Calculated properties

At the hybrid DFT (HSE06) level, neutral tantalum on the vanadium site ($\mathrm{Ta_{V}}$) (5-fold site) in Ta$_3$V$_7$Ge$_6$ [P-62m] (32-atom cell) shows a density of electronic states g(E) within roughly 0.4 eV on either side of the Fermi level of 0.410 states/eV per atom.
According to GAM, neutral hafnium on the vanadium site ($\mathrm{Hf_{V}}$) in HfTiV$_8$Si$_6$ [C2] (32-atom cell, from the pure elements) (remark: doubtful: it includes the strain energy of another functional's geometry) has a defect formation enthalpy ΔH$_f$ of 0.2 eV.
At the DFT (r2SCAN) level, a thallium substitutional on indium ($\mathrm{Tl_{In}}$) (2-fold site) in IrIn$_3$ [P4$_2$/mnm] (1 in 24) shows a density of electronic states g(E) within roughly 0.4 eV on either side of the Fermi level of 0.289 states/eV per atom.
At the r²SCAN-L level, a two-dimensional (2D) nanosheet of MgSnSi$_2$O$_6$ [R3] (3 layers) (remark: doubtful) shows an effective mass of electrons of 1.21 m_0.
According to DFT (r2SCAN), a scandium substitutional on platinum ($\mathrm{Sc_{Pt}}$) (site 2 of 2) in D022 VPt$_3$ [I4/mmm] (1 in 27) has a density of electronic states g(E) within roughly 0.4 eV on either side of the Fermi level of 0.776 states/eV per atom, a DOS spin polarization near E$_F$ of 41.44 %, a total magnetic moment per cell of 10.34 μ_B and a maximum site-projected spin moment of 1.550 μ_B.
At the r²SCAN+D3(BJ)-ATM+SOC level, Cu4Ag4Al [Cm] (remark: doubtful: it includes the strain energy of another functional's geometry) shows an E$_f$ of 0.1 eV/atom.
According to hybrid DFT (HSE06), Fe$_4$PtPd$_2$Ni$_3$ [P4mm] has a net magnetization of 1.6 μ_B/atom.
According to DFT (LDA), a (101)-oriented surface of Hf$_4$IrAs [P4/mcc] (4.2 Å film) (remark: doubtful: it includes the strain energy of another functional's geometry) has a surface energy σ of 2.1 J/m^2.
At the DFT-PBEsol level, Ba$_2$LaRuS$_5$O [I4mm] (remark: not the ground state) shows a net magnetization of 0.2 μ_B/atom.
At the r²SCAN+rVV10 level, Hf$_2$Pt$_8$AlNi$_5$ [P1] (far pair) (remark: doubtful: it includes the strain energy of another functional's geometry) shows a pair interaction energy (negative = attractive) of 1.428 eV.
According to hybrid DFT (HSE06), the (100) surface of InSb [P42/mnm] (11.9 Å film) has a calculated minimum direct band gap of 1.030 eV. In the lab, bulk InSb (zincblende, F-43m) shows a band gap of 0.18 eV (298 K).
According to DFT-PBEsol, a (100)-oriented surface of Ti$_4$N$_5$ [I4/m] (6.6 Å film) has a surface energy σ of 1.7 J/m^2.
At the HSE12 level, Al2NP [Pmc21] shows a calculated max. energy gap near E$_F$ of 1.625 eV and a calculated E$_{LUMO}$ − E$_{HOMO}$ of 1.625 eV.
According to hybrid DFT (HSE06), VAu6Ag [P4/mmm] (remark: doubtful: the cells may be in different spin or electronic states, so their differences needn't come from the stated change) has a density of electronic states g(E) within roughly 0.4 eV on either side of the Fermi level of 0.337 states/eV per atom and a maximum site-projected spin moment of 2.829 μ_B.
According to hybrid DFT (HSE06), TaMn$_2$Si [Fm-3m] (remark: doubtful: it includes the strain energy of another functional's geometry) has an E$_f$ of 0.3 eV/atom.
At the AM05 level, D022 niobium trialuminide shows a density of electronic states g(E) within roughly 0.4 eV on either side of the Fermi level of 0.180 states/eV per atom.
According to vdW-DF2, NaLiAu2Br4 [P2/m] has an effective mass of electrons of 0.42 m_0.
At the DFT-PBEsol level, the (100) surface of CaNi2In2 [I4/mmm] (6.5 Å film) shows a work function φ of 4.1 eV.
At the PET-OMat-S (machine-learned potential) level, Sc$_4$NS [C2/m] shows a lowest Γ-point phonon frequency excluding acoustic modes (imaginary reported as negative) of 156.1 1/cm.
According to rev-vdW-DF2, a (11-20)-oriented surface of Hf$_4$SbAsP$_2$ [P-6m2] (7.4 Å film) has a work function φ of 4.3 eV.
According to PET-OMAD-S (machine-learned potential), 1T-tantalum(IV) sulfide (remark: doubtful: it includes the strain energy of another functional's geometry) has an E$_f$ of -1.1 eV/atom. Experiment gives TaS2 (P63/mmc) a formation enthalpy of -354 kJ/mol (powder, Kubaschewski's thermochemical tables).
According to PBEsol+DMFT, a chromium substitutional on bismuth ($\mathrm{Cr_{Bi}}$) (6-fold site) in laitakarite (Bi$_4$Se$_3$) (1 in 16) has a largest screened d-shell local moment in the paramagnetic phase of 4.509 μ_B and an instantaneous d-shell moment (maximum over sites) of 4.567 μ_B.
According to DFT-PBEsol, Pb$_3$SnS$_3$Se [Cm] has a calculated E$_{LUMO}$ − E$_{HOMO}$ of 0.121 eV.
At the PBEsol+D3 level, MgLaAgSi$_2$ [I-4m2] shows a density of electronic states g(E) within roughly 0.2 eV on either side of the Fermi level of 0.482 states/eV per atom.
According to DFT (r2SCAN), a rhenium substitutional on chromium ($\mathrm{Re_{Cr}}$) in C15 NbCr$_2$ [Fd-3m] (1 in 16) has a density of electronic states g(E) within roughly 0.4 eV on either side of the Fermi level of 1.063 states/eV per atom.
At the MS1 level, a bromine substitutional on oxygen ($\mathrm{Br_{O}}$) (3-fold site) in lead(II,IV) oxide [Pbam] (1 in 16) (remark: doubtful: it includes the strain energy of another functional's geometry) shows a substitutional energy of 1.9 eV.
According to optB88-vdW, a tellurium substitutional on iodine ($\mathrm{Te_{I}}$) in NaH$_2$I [P2$_1$/m] (1 in 8) has a total magnetic moment per cell of 1 μ_B and a maximum site-projected spin moment of 0.769 μ_B.
According to vdW-DF-C09, a nitrogen substitutional on oxygen ($\mathrm{N_{O}}$) in barium zinc oxysulfide [P3m1] (1 in 9) (remark: doubtful: it includes the strain energy of another functional's geometry) has a substitutional energy of 5.0 eV.
At the DFT (r2SCAN) level, a (110)-oriented surface of LaPt [Fm-3m] (16.8 Å film) shows a work function φ of 3.1 eV.
At the vdW-DF2 level, Fe2Ga8AlIn [I4/m] shows a density of electronic states g(E) within roughly 0.4 eV on either side of the Fermi level of 0.632 states/eV per atom, a DOS spin polarization near E$_F$ of -37.46 % and a maximum site-projected spin moment of 1.675 μ_B.
According to hybrid DFT (HSE06), a (100)-oriented surface of Cd$_3$Hg$_2$SeTe$_4$ [Imm2] (6.8 Å film) has an IP of 5.5 eV.
According to r²SCAN+D3(BJ), a (11-20)-oriented surface of MgV$_4$AlC$_2$ [P-6m2] (4.4 Å film) has a calculated band gap of 0.0 eV.